DFT results

With r²SCAN, we obtain for the W-Ru-Ir-Pt compound WRuIrPt (Pmm2) a calculated band gap of 0.00 eV. With GGA-PBEsol, we obtain for Mg₂SnSiP₄ (C2) a hole mass (harmonic mean over directions) of 0.328 m_e. Calculations on Ti2VC3 (Immm) (-1% biaxial strain in the (100) plane) with GFN1-xTB (tight binding) yield an energy relative to the unstrained cell of 2.798 meV/atom and a mean in-plane stress, positive in tension of -4.726 GPa. With r²SCAN, we obtain for TiV₂NbSi₈ (titanium vanadium niobium silicide) (Pmm2) ((001) plane strained biaxially by +1%) a longest distance from Si to its first shell of neighbours of 2.999 Å and a strain normal to the (001) plane of -0.971 %. Calculations on barium hexaboride (Pm-3m) (ε_biax = -3.6% in the (110) plane, all other strains zero) with PBE+D3(BJ) yield a lowest optical phonon at the zone centre (negative if imaginary) of 201.2 cm⁻¹. Calculations on Ca₅ZnO₆ (calcium zinc oxide) (Amm2) with MACE-MPA-0 (machine-learned potential) yield a volume of 15.9 Å³ per atom. Calculations on Ta₂W₂C₃N (Fmm2) ((001) plane strained biaxially by -3%) with GGA-PBE yield a lattice constant a of 5.563 Å, a lattice constant b of 5.748 Å, a lattice constant c of 10.47 Å, a density of 15.47 g/cm³, a mean distance to the nearest neighbour of 2.176 Å and a shortest distance from N to its first shell of neighbours of 2.188 Å. Calculations on matlockite (PbFCl) (P4/nmm) (-1.5% biaxial strain in the (001) plane) with HSE06@PBE yield a calculated smallest direct gap of 4.516 eV. In the lab, unstrained PbFCl (P4/nmm) shows a band gap of 5.2 eV (single crystal, reflection spectroscopy). Calculations on CdZnS2 (P3m1) (-1.2% biaxial strain in the (0001) plane) with Stillinger-Weber (force field) yield a volume of 21.8 Å³ per atom. Calculations on Sr₂Hg₂CTe (P-6) (pressure: 1 GPa) with GGA-PBE yield a change in volume of -2.598 %. With HSE06@PBE, we obtain for Cd₂HgS₃ (cadmium mercury sulfide) (I-4m2) ((001) plane strained biaxially by -1%) (remark: doubtful: the k-mesh, or the interpolation on it, may be too coarse) a calculated smallest direct gap of 1.386 eV. With PBE+D4, we obtain for RbNaLi2O2 (Pmn21) (+1.2% uniaxial strain along [001]) a calculated band gap of 1.67 eV. With GGA-PBEsol, we obtain for the La-Ti-Al compound LaTiAl₄ (P6/mmm) a density of states within about 0.2 eV of the Fermi level of 0.607 states/eV per atom. Calculations on ordered NiSi₀.₇₅Ge₀.₂₅ (Pm) ((010) plane strained biaxially by -1.2%) with LDA yield a calculated band gap of 0.00 eV. Calculations on the Fe-Co-Pt-Ni compound FeCo₃PtNi₃ (P-4m2) with EAM (force field) yield a bulk modulus of 179 GPa. With GGA-PBEsol, we obtain for the Ni-Cu compound NiCu₂ (I4/mmm) (lattice fixed to that of PtCu₂) a mean distance to the nearest neighbour of 2.534 Å and a mean distance from the Ni site to its 12 nearest neighbours of 2.615 Å. Calculations on Si₂GeO₆ (C222) ((010) plane strained biaxially by -2%) with PET-MAD-S 1.6 (machine-learned potential) yield a volume of 14.3 Å³ per atom. With GGA-PBEsol, we obtain for the Co-Au-Sn compound Co₃Au₃Sn₂ (R-3m) a magnetic moment of 0.44 μB per atom. With MACE-MPA-0 (machine-learned potential), we obtain for VNbO4 (P-4m2) an elastic constant C11 of 375.2 GPa, an elastic constant C12 of 259.3 GPa, an elastic constant C13 of 89.26 GPa, an elastic constant C33 of 298.0 GPa and an elastic constant C44 of -16.71 GPa. Calculations on LaYH₆O₆ (P-6) with LAK yield a hole mass (harmonic mean over directions) of 1.113 m_e. With MACE-MPA-0+D3(BJ) (machine-learned potential), we obtain for Li₂PdH₄ (lithium palladium hydride) (I4/mmm) a shear modulus (Hill average) of 15.62 GPa, a Young's modulus (Hill average) of 40.66 GPa, an elastic constant C11 of 102.2 GPa, an elastic constant C12 of -7.47 GPa, an elastic constant C13 of 9.08 GPa and an elastic constant C33 of 82.06 GPa. With r²SCAN, we obtain for the Ru-Pt-Cu-Al compound RuPtCu₂Al₈ (C222) a density of states within about 0.4 eV of the Fermi level of 0.397 states/eV per atom. With HSEsol, we obtain for a sheet of SnSe (+0.75% biaxial strain in its plane) a calculated band gap of 1.39 eV. Calculations on ordered ReSe₁.₅Te₀.₅ (P3m1) with WC yield a density of states within about 0.2 eV of the Fermi level of 0.845 states/eV per atom and a largest spin moment on one atom of 0.000 μB. With HSE06@PBE, we obtain for Al₆P₅As (R3) a calculated smallest direct gap of 2.994 eV. Calculations on In₂V₂O₃S₃ (C2) (AFM, alternating (100) planes) with GGA-PBE yield a density of 4.647 g/cm³ and a mean distance to the nearest neighbour of 2.140 Å. Calculations on Y₅Si₃ (yttrium silicide) (P6₃/mcm) (-1.5% axial strain in the [0001] direction) with LDA yield a density of states within about 0.4 eV of the Fermi level of 0.695 states/eV per atom. With GGA-PBE, we obtain for CaCO3 (Ama2) (+2% biaxial strain in the (001) plane) (remark: doubtful) an electron effective mass of 1.07 electron masses. Calculations on tetragonal YOCl (P4/nmm) (+3% biaxial strain in the (001) plane) with GGA-PBEsol yield a volume of 16.7 Å³ per atom. When unstrained YOCl (P4/nmm) is measured, the volume is 16.75 Å³/atom (diffraction). With PET-OMAD-S (machine-learned potential), we obtain for Ni3Zn3Ge2 (Pmm2) (+3.38% shear strain between [001] and [010]) an energy relative to the unstrained cell of 2.127 meV/atom and a shear stress of 1.626 GPa. With GGA-PBEsol, we obtain for CoPtGeSi (P4mm) a formation energy of -0.37 eV per atom. With RPBE, we obtain for ordered Mg₀.₇₅Zn₀.₂₅O (Pm-3m) an energy relative to the R-3m structure of -4.32 meV/atom.